KInMo2O8 (Pnma): theory against experiment

Volume: calculated: r2SCAN 15.94 Å³/atom | measured: 15.81 Å³/atom (diffraction)